Computed values

Task: estimate the DFT (r2SCAN) result for dilithium peroxide (LiO) (P4_2/mnm) (at 3 GPa).
Answer: average volume per atom 9.1 A^3/atom
In experiments on LiO (P63/mmc) at ambient pressure, the volume is 8.47 Å³/atom (diffraction).

Q: What does DFT-PBEsol give for NaKPdC2 (P3m1)?
A: The average volume per atom is 21.2 A^3/atom.

Task: estimate the PBE0 result for Na2AgCl3 (Immm).
Answer: average volume per atom 22.3 A^3/atom

Task: estimate the DFT-PBEsol result for CsTiO6Br (P312).
Answer: harmonic mean of the directional hole effective masses 3.106 mₑ, Hill-averaged shear modulus GH 22.00 GPa, Young's modulus E in the Hill approximation 58.31 GPa, C11 140.2 GPa and C12 82.40 GPa

Q: What does hybrid DFT (HSE06) give for Ti3In2Al (P4/mmm)?
A: The theoretical band gap Eg is 0.00 eV.

Q: What does HSEsol give for Ti4Bi2Sb5As (Amm2) (+2.4% biaxial strain in the (010) plane)?
A: The theoretical band gap Eg is 0.00 eV.

Q: What does r²SCAN+D4 give for ordered BaS0.25Se0.75 (R-3m)?
A: The me* is 0.42 mₑ.

Q: What does MACE-MPA-0 (machine-learned potential) give for MoGaB4 (P6/mmm)?
A: The Hill-averaged shear modulus GH is 79.59 GPa, the Young's modulus E in the Hill approximation is 198.2 GPa, the C11 is 418.9 GPa, the C12 is 89.61 GPa, the C13 is 35.51 GPa and the C33 is 155.7 GPa.

Task: estimate the DFT (r2SCAN) result for Al3Ga2As5 (R3m).
Answer: average volume per atom 22.8 A^3/atom

Task: estimate the DFT (r2SCAN) result for YNiB2 (Amm2) (at 4 GPa).
Answer: largest Y–ligand distance in the first coordination shell 3.109 Å and ΔV/V0 -2.845 %

Task: estimate the DFT-PBEsol result for BaIrNiCu (R3m) (-0.8% biaxial strain in the (0001) plane).
Answer: mean density of states in a window of roughly ±0.2 eV centred on EF 0.659 states/eV per atom, ΔE vs. the undeformed cell 2.489 meV per atom and average in-plane stress (tensile positive) -2.496 GPa

Q: What does DFT-PBEsol give for Y2Si (I4/mcm) (remark: without LO-TO splitting)?
A: The top zone-centre optical mode is 258 cm⁻¹.

Q: What does HISS give for Ag2CO3 (P21/m) (+2.25% shear strain between [001] and [010]) (remark: without LO-TO splitting)?
A: The top zone-centre optical mode is 1617 cm⁻¹.

Task: estimate the DFT-PBEsol result for Ba2CdTeO6 (R-3) (remark: without LO-TO splitting).
Answer: top zone-centre optical mode 692 cm⁻¹
Experimentally, Ba2CdTeO6 (Fm-3m) has a highest zone-centre phonon of 745 cm⁻¹ (powder, Raman).

Task: estimate the AM05 result for BAl6Sb3As4 (C2/m) (remark: doubtful: it includes the strain energy of another functional's geometry).
Answer: heat of formation 0.15 eV/atom

Q: What does DFT-PBEsol give for aluminum orthoniobate (AlNbO4) (Cmmm) (-1% biaxial strain in the (100) plane)?
A: The average volume per atom is 10.1 A^3/atom.

Q: What does DFT (r2SCAN) give for orthorhombic zinc silicon nitride (-1% biaxial strain in the (001) plane)?
A: The lattice constant a is 5.182 Å, the lattice constant b is 6.191 Å, the unit cell dimension c is 5.045 Å, the D_calc is 4.985 g/cc, the mean nearest-neighbour (NN) spacing is 1.803 Å and the minimum first-shell distance around Zn is 2.015 Å.
In the lab, ZnSiN2 (Pna21) shows a = 5.246, b = 6.28, c = 5.022 Å (powder XRD, on the paper's own axes).

Q: What does DFT-PBEsol give for Al7As3Sb4 (R3m)?
A: The lowest Γ-point phonon frequency excluding acoustic modes (imaginary reported as negative) is 31.27 cm⁻¹, the average lattice thermal conductivity at 300 K is 22.89 W m⁻¹ K⁻¹, the κL perpendicular to c at 300 K is 26.57 W m⁻¹ K⁻¹, the lattice contribution to the c-axis thermal conductivity at 300 K is 15.52 W m⁻¹ K⁻¹ and the lattice thermal conductivity (κxx + κyy + κzz)/3 at 300 K with one isotope per element is 23.11 W m⁻¹ K⁻¹.

Q: What does DFT-PBEsol give for CsK3BeBi2 (R3m)?
A: The me* is 0.22 mₑ.

Task: estimate the r²SCAN+rVV10 result for Sn2STe (Pmn21).
Answer: average volume per atom 28.5 A^3/atom

Q: What does DFT-PBEsol give for Al4NAs3 (Amm2) (+0.5% biaxial strain in the (001) plane)?
A: The ΔE vs. the undeformed cell is 0.275 meV per atom and the average in-plane stress (tensile positive) is 0.442 GPa.

Q: What does TM give for W2IrNi (P4/mmm)?
A: The heat of formation is -0.08 eV/atom.

Task: estimate the BEEF-vdW result for N (P63/mmc) (+3% uniaxial strain along [11-20]).
Answer: lowest Γ-point phonon frequency excluding acoustic modes (imaginary reported as negative) -50.95 cm⁻¹

Q: What does SevenNet-l3i5 (machine-learned potential) give for LaAu2GeSi (I4mm) (remark: without LO-TO splitting)?
A: The top zone-centre optical mode is 295 cm⁻¹.